DFT results

PBEsol run on Nb1 Pt1 Ru2 in #123, +2.25% shear strain between [100] and [001] finished: density of states within about 0.2 eV of the Fermi level = 0.765 states/eV per atom, mean Fermi velocity = 4.622 10⁵ m/s, energy relative to the unstrained cell = 5.286 meV/atom, shear stress = 5.162 GPa
PBEsol run on Ge1 Hg1 Rb2 Se4 in #121, -1% biaxial strain in the (100) plane finished: volume = 28.5 Å³/atom
r2SCAN+D3(BJ)-ATM run on F2 H1 Na1 in #58 finished: volume = 10.7 Å³/atom; vs experimental value: F2 H1 Na1 (R-3m): volume = 11.98 Å³/atom (diffraction)
PBEsol run on TaRh3Zn2 in P4/mmm finished: bulk modulus = 207 GPa
HSE06 run on LaYSbN2 in I4mm (remark: doubtful: it includes the strain energy of another functional's geometry) finished: formation energy = -0.72 eV/atom
HSEsol run on Cr1 Se4 Te2 W2 in #156, -1.2% uniaxial strain along [0001] (remark: not the ground state; doubtful) finished: theoretical smallest direct gap = 1.183 eV
MVS run on Ge1 Mg4 O8 Si1 in #82 (remark: doubtful) finished: hole mass (harmonic mean over directions) = 4.490 m_e
DD-RSH-CAM run on Bi4 O4 Se3 in #38 finished: theoretical smallest direct gap = 1.597 eV
mBJ run on Al2 B1 P3 in #119 finished: mean electron effective mass = 0.40 m_e
r2SCAN run on C2 Si2 Ti3 V1 in #156, on the lattice of Ti3VC2Ge2 finished: mean distance to the nearest neighbour = 2.245 Å, mean distance from the Si site to its 12 nearest neighbours = 2.871 Å
PBEsol run on Cs2 I2 K2 O1 in #139 finished: elastic constant C33 = 21.71 GPa, elastic constant C44 = 1.51 GPa, Poisson's ratio (Hill average) = 0.324
r2SCAN+D4 run on Cd2 Si1 Te4 in #121 (remark: doubtful) finished: mean electron effective mass = 0.84 m_e
PET-OMat-S (machine-learned potential) run on PdNiGeSi in Pmn21 finished: shear modulus (Hill average) = 49.10 GPa, Young's modulus (Hill average) = 131.4 GPa, Poisson's ratio (Hill average) = 0.338, longitudinal speed of sound in a polycrystal = 5.125 km/s, transverse speed of sound in a polycrystal = 2.534 km/s, elastic Debye temperature = 347.8 K
r2SCAN run on FePb2 in I4/mcm finished: elastic constant C13 = 39.48 GPa, elastic constant C33 = 111.2 GPa, elastic constant C44 = 19.34 GPa, largest spin moment on one atom = 3.054 μB, Poisson's ratio (Hill average) = 0.308, longitudinal speed of sound in a polycrystal = 2.880 km/s
r2SCAN run on NbNi2Ag in P4/mmm finished: density = 9.451 g/cm³, mean distance to the nearest neighbour = 2.655 Å, lattice constant a = 2.788 Å, lattice constant c = 7.193 Å, mean distance from the Nb site to its 12 nearest neighbours = 2.690 Å
r2SCAN run on BaPtZn in P63/mmc, +2% uniaxial strain along [11-20] finished: density of states within about 0.2 eV of the Fermi level = 0.412 states/eV per atom, energy relative to the unstrained cell = 1.447 meV/atom, uniaxial stress, positive in tension = 0.989 GPa
LDA run on Ca1 O2 Zn1 in #115 (remark: without LO-TO splitting) finished: highest zone-center phonon frequency = 511 cm-1
HSE06 run on Lu2 Mg1 N1 in #194, on the lattice of MgSc2N (remark: doubtful: the k-mesh, or the interpolation on it, may be too coarse) finished: density of states within about 0.2 eV of the Fermi level = 0.721 states/eV per atom
LDA run on Al2 Au1 Ga1 La1 in #44 finished: density of states within about 0.2 eV of the Fermi level = 0.270 states/eV per atom
PET-MAD-S 1.6+D3(BJ) (machine-learned potential) run on Cl1 Cs1 F2 in #12 finished: shear modulus (Hill average) = 5.25 GPa, Young's modulus (Hill average) = 13.97 GPa, Poisson's ratio (Hill average) = 0.330, longitudinal speed of sound in a polycrystal = 2.584 km/s, transverse speed of sound in a polycrystal = 1.300 km/s, elastic Debye temperature = 143.7 K
HSE06 run on Pb3 S4 Sn1 in #166 finished: theoretical band gap = 0.53 eV
r2SCAN-L run on Mo1 N2 Zn1 in #186 (remark: doubtful: the gap is so narrow that the bands may be crossed or inverted) finished: theoretical smallest direct gap = 1.372 eV
PBEsol run on Cd3 Pb1 S4 in #8, +3% biaxial strain in the (100) plane finished: lowest optical phonon at the zone centre (negative if imaginary) = 31.27 cm⁻¹
r2SCAN+rVV10 run on Ni1 Ru2 W1 in #123, +1% uniaxial strain along [001] finished: volume = 13.2 Å³/atom
optB88-vdW+U run on Lu1 Sn2 Zn1 in #129 finished: density of states within about 0.2 eV of the Fermi level = 0.417 states/eV per atom
PBEsol on HSE06 bands + SOC run on Ga3 N1 P2 in #119, -1% uniaxial strain along [001] finished: electron mobility at 300 K (mean over directions) = 1780 cm²/(V s), electron mobility at 300 K (along the stress) = 2129 cm²/(V s), electron mobility at 300 K (across the stress, on average) = 1606 cm²/(V s), hole mobility at 300 K (mean over directions) = 201.9 cm²/(V s), hole mobility at 300 K (along the stress) = 146.6 cm²/(V s), hole mobility at 300 K (across the stress, on average) = 229.5 cm²/(V s)
LDA run on Ni2 Pd1 Pt1 in #65 finished: density of states within about 0.4 eV of the Fermi level = 1.643 states/eV per atom, spin polarisation near the Fermi level = -38.93 %, largest spin moment on one atom = 0.702 μB
MS-PBEl run on N1 P1 V2 in #194 finished: theoretical band gap = 0.00 eV
PBEsol run on Sn1 Ti1 Zr1 in #129 finished: bulk modulus = 118 GPa
r2SCAN run on C5 Zr6 in #12 finished: lowest optical phonon at the zone centre (negative if imaginary) = 178.7 cm⁻¹
r2SCAN+D3(BJ) run on Nb2 S1 in #129, +2% uniaxial strain along [110] finished: lowest optical phonon at the zone centre (negative if imaginary) = 67.03 cm⁻¹
HSE06 run on NaKHgTe in F-43m finished: volume = 32.5 Å³/atom